Computed values

* ZrHf2SiO8 (I-4m2): PBE volume 12.3 Å³ per atom
* Sn2GeSiO8 (C2), biaxial ε_∥ = -0.75%, (100) plane: PBEsol volume 15.7 Å³ per atom
* V2Sc2GeSi (P4mm), +1% uniaxial deformation along [100]: PET-OMat-S (machine-learned potential) volume 16.9 Å³ per atom
* MoW3S8 (Pmm2), biaxial ε_∥ = -0.5%, (010) plane: GFN1-xTB (tight binding) volume 17.0 Å³ per atom
* CuCoNb6 (Pm-3), +1.6% uniaxial deformation along [001]: SevenNet-l3i5 (machine-learned potential) volume 16.9 Å³ per atom
* SnCdCu2Te2S2 (Fmm2), biaxial ε_∥ = +3%, (001) plane: PBEsol volume 25.3 Å³ per atom
* Ga4Sb3As (Cm): BLYP+D3 volume 29.2 Å³ per atom
* Hg2La (P6/mmm), biaxial ε_∥ = -2%, (0001) plane: r2SCAN volume 26.4 Å³ per atom [observed: unstrained Hg2La (P6/mmm): volume 25.83 Å³/atom (diffraction)]
* HfW2CN2 (I4/mmm): PBE volume 11.0 Å³ per atom
* AlNiY2O6 (R-3), biaxial ε_∥ = -1%, (0001) plane: PBEsol volume 10.1 Å³ per atom
* ZnCdSe2 (P3m1): PBE+D4 volume 25.6 Å³ per atom
* Co3ZnN (Pm-3m), no spin: PBE volume 10.3 Å³ per atom